Simulation summary

Task: estimate the DFT (PBEsol) result for a 2D sheet of ordered SnSe₀.₅S₁.₅.
Answer: ionization energy 6.53 eV

Q: What does DFT (PBEsol) give for GaScO₃ (R32)?
A: The volume is 10.7 Å³/atom.

Q: What does DFT (PBE) give for CoAl3 (P4/mmm)?
A: The volume is 14.2 Å³/atom.

Task: estimate the DFT (PBEsol) result for scandium aluminate (C2/m).
Answer: volume 10.4 Å³/atom
Experiment gives ScAlO3 (Pnma) a volume of 9.30 Å³/atom (293 K, diffraction).

Q: What does DFT (PBEsol) give for a neutral Sn vacancy in ordered Sn₀.₅Ge₀.₅O₂ (Cmmm) (24-atom supercell, referenced to the pure elements)?
A: The ΔEf is 11.09 eV.

Task: estimate the LAK result for a (101)-oriented slab of titanium dioxide (with a thickness of about 10 Å).
Answer: electron affinity (EA) 4.52 eV

Q: What does DFT-LDA give for ordered YSc₀.₅In₀.₅N₂ (R3̄m)?
A: The cell length a is 3.327 Å, the c is 31.88 Å, the mass density is 6.415 g/cc, the average nearest-neighbor distance is 2.318 Å and the shortest interatomic distance is 2.291 Å.

Q: What does PET-MAD-S 1.6 (machine-learned potential) give for InGaSbBi (R3m)?
A: The formation energy per atom is -0.11 eV atom⁻¹.

Task: estimate the revPBE+D3(BJ) result for the (0001) face of Cu₃Ga (P6₃/mmc) (d_slab = 4.3 Å) (remark: doubtful).
Answer: near-Fermi-level density of states (DOS, window half-width ≈ 0.2 eV) 0.276 states/eV per atom

Task: estimate the GLLB-SC result for ordered Sn₀.₅Ge₀.₅Se (P2₁/m).
Answer: calculated E_gap 1.12 eV

Q: What does r2SCAN meta-GGA give for molybdenum trioxide (P4/nmm)?
A: The c44 is 42.49 GPa, the Poisson's ratio νH in the Hill approximation is 0.221, the aggregate compressional wave velocity VP is 6.955 km/s, the polycrystalline shear wave velocity is 4.165 km/s and the elastic Debye temperature θD is 566.4 K.
In experiments on MoO3 (Pnma), the Debye temperature is 340 K (calorimetric, specific heat).

Q: What does DFT (PBEsol) give for neutral Nb on the Cu site in NbCu₂ (Fd3̄m) (24-atom supercell)?
A: The mean radial displacement of the defect's first coordination shell (positive outward) is 0.064 Å and the largest displacement of a host atom is 0.070 Å.

Task: estimate the rVV10 result for Al₂Ga₄As₃I₃ (Cm).
Answer: average Ga nearest-neighbor distance 2.545 Å and average Al nearest-neighbor distance 2.507 Å

Task: estimate the DFT (PBE) result for the (110) face of SrAg₂ (Imma) (d_slab = 10.3 Å).
Answer: workfunction 3.16 eV

Task: estimate the DFT (PBE) result for a neutral N vacancy (site 1 of 2) in β-Si3N4 (P63/m) (28-atom cell).
Answer: total spin moment per cell 1 μB and highest spin moment of any atom 0.272 μB

Q: What does PET-OMAD-S (machine-learned potential) give for the (110) face of TaTiC₂ (P4/mmm) (d_slab = 4.4 Å)?
A: The surface energy γ is 1.96 J m⁻².

Q: What does DFT (PBEsol) give for the (010) face of Mg₃ZnCd₂Te₆ (Cm) (d_slab = 13.6 Å)?
A: The surface energy γ is 0.32 J m⁻².

Q: What does r²SCAN+rVV10 give for Ge₂Sb₂Se₅ (P3̄m1)?
A: The formation energy per atom is -0.23 eV atom⁻¹.

Q: What does PBE+D3(BJ) give for I substituting for Te (site 4 of 4) in MoSTe (P3m1) (8.33% I)?
A: The near-Fermi-level density of states (DOS, window half-width ≈ 0.4 eV) is 0.177 states/eV per atom.

Task: estimate the DFT (PBEsol) result for neutral P on the As site (site 3 of 3) in ordered GaP₀.₁₂₅As₀.₇₅Sb₀.₁₂₅ (Pmm2) (32-atom supercell, referenced to the pure elements).
Answer: ΔEf -0.09 eV

Q: What does PBE+D3(BJ) give for a 2D sheet of aluminum oxychloride (Pmmn) (N = 3 layers)?
A: The ionization energy is 7.87 eV.

Task: estimate the DFT (PBE) result for the (112̄0) face of Hg₃SSeTe (P3m1) (d_slab = 6.7 Å).
Answer: surface energy γ 0.12 J m⁻²

Task: estimate the DFT (PBE) result for the (100) face of TaRuN (P4/nmm) (d_slab = 4.5 Å).
Answer: workfunction 4.33 eV

Task: estimate the DFT (PBE) result for the (110) surface of β-brass (CuZn) (Pm-3m) (10.5 Å film).
Answer: average nearest-neighbor distance 2.555 Å, film thickness measured between the outermost atomic centers 8.602 Å and shortest interatomic distance 2.532 Å